Computed values

Fe3NO4F3 (space group R3) by PBE+U => lattice constant a 12.46 Å, lattice constant c 4.042 Å
SnGeSiN4 (space group Pm, monoclinic) by GGA-PBE => electron effective mass 0.26 electron masses
ordered Ge0.1Si0.9 (space group I-4m2, tetragonal), +0.8% strain applied along the [100] axis by SevenNet-l3i5 (machine-learned potential) => volume 20.8 Å³ per atom
Li2PbSn (space group P4/mmm, tetragonal) by vdW-DF-cx => elastic constant C44 20.24 GPa, Poisson's ratio (Hill average) 0.315, longitudinal speed of sound in a polycrystal 2.853 km/s, transverse speed of sound in a polycrystal 1.483 km/s, elastic Debye temperature 177.9 K
LiNiGaCl6 (space group P-31c) by r²SCAN (remark: not the ground state) => electron effective mass 1.60 electron masses
WRe3 (space group P4/mmm, tetragonal) by GGA-PBE => bulk modulus 351 GPa
Ba3Ti2SnO9 (space group Amm2, orthorhombic) by GGA-PBE (remark: doubtful) => hole mass (harmonic mean over directions) 1.304 m_e
Y2Sc2InN5 (space group I4/mmm, tetragonal), -0.8% (001) biaxial strain by PET-OMAD-S (machine-learned potential) => energy relative to the unstrained cell 1.811 meV/atom, mean in-plane stress, positive in tension -2.902 GPa
NaLaHf2O6 (space group I-42m, tetragonal), +1% (110) biaxial strain by SevenNet-0 (machine-learned potential) => energy relative to the unstrained cell 2.892 meV/atom, mean in-plane stress, positive in tension 3.382 GPa
Co2AsI, freestanding sheet, in the unit cell of Fe2AsI by rSCAN => density of states within about 0.2 eV of the Fermi level 0.945 states/eV per atom
Cs2Zn3N2S (space group P6/mmm, hexagonal) by PET-OMat-S (machine-learned potential) => bulk modulus 27 GPa
NaNbO3 (space group Amm2, orthorhombic) by GGA-PBEsol => formation energy -2.59 eV per atom; vs expt.: NaNbO3 (Pbcm): formation enthalpy -1315.9 kJ/mol (298 K)
wurtzite AlAs (space group P63mc) by PET-MAD-S 1.6 (machine-learned potential) (remark: without LO-TO splitting) => highest zone-center phonon 367 cm⁻¹; vs expt.: AlAs (zinc blende, F-43m): highest zone-centre phonon 363 cm⁻¹ (Raman)
WReSe4 (space group P-6m2, hexagonal) by MACE-MPA-0 (machine-learned potential) (remark: doubtful: it includes the strain energy of another functional's geometry) => formation energy -0.30 eV per atom
TiNbN2 (space group P4/mmm, tetragonal) by rev-vdW-DF2 => volume 10.2 Å³ per atom
ZnSe, -1.5% (001) biaxial strain by DFT-LDA => energy relative to the unstrained cell 2.698 meV/atom, mean in-plane stress, positive in tension -1.352 GPa
InAlO3 (space group R-3c, rhombohedral) by PET-OMat-S (machine-learned potential) => volume 10.3 Å³ per atom
MoS2, sheet, +0.8% uniaxial strain in its plane, at right angles to a shortest lattice vector by HSE => calculated smallest direct gap 2.113 eV
CaPbTi2O5S (space group Amm2, orthorhombic), P = 10 GPa by DFT-LDA => calculated band gap 1.46 eV
ordered Mg0.5Zn0.5 (space group P-6m2, hexagonal) by PBE+D4 => lowest optical phonon at the zone centre (negative if imaginary) 134.2 cm⁻¹
LiMnO2 (space group Fddd) by r²SCAN => magnetic moment 0.00 μB per atom
fcc Ti by GFN1-xTB (tight binding) => bulk modulus 152 GPa; vs expt.: Ti (α (hcp), P63/mmc): bulk modulus 105.1 GPa
TiSnS4 (space group P-3m1), +1.6% biaxial strain in the (0001) plane by r2SCAN+rVV10 (remark: without LO-TO splitting) => highest zone-center phonon 368 cm⁻¹
ordered W0.5Mo0.5SSe (space group R3m, rhombohedral), P = 3 GPa by PBE+D3(BJ) => lattice constant a 3.193 Å, lattice constant c 35.95 Å, density 7.879 g/cm³, mean distance to the nearest neighbour 2.438 Å, shortest distance from Se to its first shell of neighbours 2.514 Å, longest distance from Se to its first shell of neighbours 2.520 Å
ordered W0.5Mo0.5Te2 (space group P-3m1, trigonal), +0.75% (0001) biaxial strain by HSE06@PBE => calculated band gap 1.08 eV
In4AlP5 (space group Imm2), at 4 GPa by AM05 => electron effective mass 0.10 electron masses
EuZnAlP2 (space group P21/m, monoclinic) by SevenNet-0 (machine-learned potential) => volume 20.3 Å³ per atom
Rb2AgTaS4 (space group Fddd, orthorhombic) by PET-MAD-S 1.6 (machine-learned potential) => volume 30.1 Å³ per atom; vs expt.: volume 29.64 Å³/atom (diffraction)
BaPbZr2O6 (space group Amm2), +2.4% biaxial strain in the (001) plane, other dimensions held by PET-OMat-S (machine-learned potential) => energy relative to the unstrained cell 16.90 meV/atom, mean in-plane stress, positive in tension 7.082 GPa
ordered Sn0.5Ge0.25Si0.25 (space group Pmm2, orthorhombic), +1.5% (100) biaxial strain by r²SCAN => calculated band gap 0.00 eV
Pb4SSe2Te (space group Cm), +1.5% biaxial strain in the (100) plane by GGA-PBEsol => longest distance from Se to its first shell of neighbours 3.116 Å, strain normal to the (100) plane -1.665 %
ErYInCd (space group F-43m, cubic) by GGA-PBEsol => density of states within about 0.2 eV of the Fermi level 2.000 states/eV per atom, mean Fermi velocity 1.332 10⁵ m/s, spin polarisation near the Fermi level -64.68 %, largest spin moment on one atom 2.434 μB